Simulation summary

Within WC, CrB-type VB (space group Cmcm, orthorhombic) is found to have a calculated band gap E_g of 0.00 eV. As measured, it has a band gap of 0 eV (metallic, no gap).
Within rev-vdW-DF2, h-BN (space group P6_3/mmc, hexagonal) (+2% uniaxial deformation along [1-100]) is found to have a calculated band gap E_g of 3.41 eV. In the lab, unstrained BN (h-BN, P63/mmc) shows a band gap of 5.9 eV (approximate).
Within GW (G0W0@PBE), Al2Se3 (space group Cc) is found to have a calculated band gap E_g of 3.17 eV. When it is measured, the band gap is 3.1 eV (α, monoclinic).
Within PBE0@PBE, SnSSe (space group P-3m1, trigonal) (-2.4% biaxial (0001) strain at constant perpendicular cell length) is found to have a calculated band gap E_g of 1.95 eV. Experiment gives SnSSe (alloy, P-3m1) a band gap of 1.59 eV (nanostructure, diffuse reflectance).
Within LAK, ZrHf2NbN4 (zirconium hafnium niobium nitride) (space group Cmmm, orthorhombic) (+2.4% uniaxial deformation along [010]) is found to have a calculated band gap E_g of 0.00 eV.
Within DFT-PBEsol, alpha-Sn2P2O7 (space group P21/c) is found to have a calculated band gap E_g of 3.19 eV.
HfMo2N3 (space group P-3m1) was studied in TPSS, where its calculated band gap E_g equals 0.00 eV.
Within GLLB-SC, ZnTe (zinc telluride) (space group P6_3mc, hexagonal) (under an applied pressure of 6 GPa) is found to have a calculated band gap E_g of 2.73 eV. Experiment gives ZnTe (zinc blende, F-43m) at ambient pressure a band gap of 2.25 eV.
Within hybrid DFT (HSE06), K2AgLuCl6 (potassium silver lutetium chloride) (space group Fm-3m, cubic) is found to have a calculated band gap E_g of 5.00 eV.
Within HSE06@PBE, K4AgAuSbAs (space group Cm) is found to have a calculated band gap E_g of 1.62 eV.
CuMn2S4 (copper manganese sulfide) (space group Fd-3m, cubic) (under an applied pressure of 1.5 GPa) was studied in HSEsol, where its calculated band gap E_g equals 0.00 eV.
intermetallic Ru2RhAl3 (space group Pmmm, orthorhombic) was studied in DFT (r2SCAN), where its calculated band gap E_g equals 0.00 eV.
Fe3C (iron carbide) (space group Pnma, orthorhombic) (+1.5% (100) biaxial strain) was studied in DFT (LDA), where its calculated band gap E_g equals 0.00 eV. As measured, unstrained Fe3C (Pnma) has a band gap of 0 eV (a metal, no gap).
Ta5WN6 (tantalum tungsten nitride) (space group Pmm2, orthorhombic) was studied in revTPSS, where its calculated band gap E_g equals 0.00 eV.
Cd4SiS6 (space group Cc) (+3.6% shear strain between [010] and [100]) was studied in HSE06+D3(BJ), where its calculated band gap E_g equals 2.64 eV. Experimentally, unstrained Cd4SiS6 (monoclinic, Cc) has a band gap of 2.75 eV.
PbSb2O6-type SrSb2O6 (space group P-31m, trigonal) (-1.5% (0001) biaxial strain) was studied in HSE06@PBE, where its calculated band gap E_g equals 4.77 eV. Experiment gives unstrained SrSb2O6 (P-31m) a band gap of 5.0 eV (powder, optical).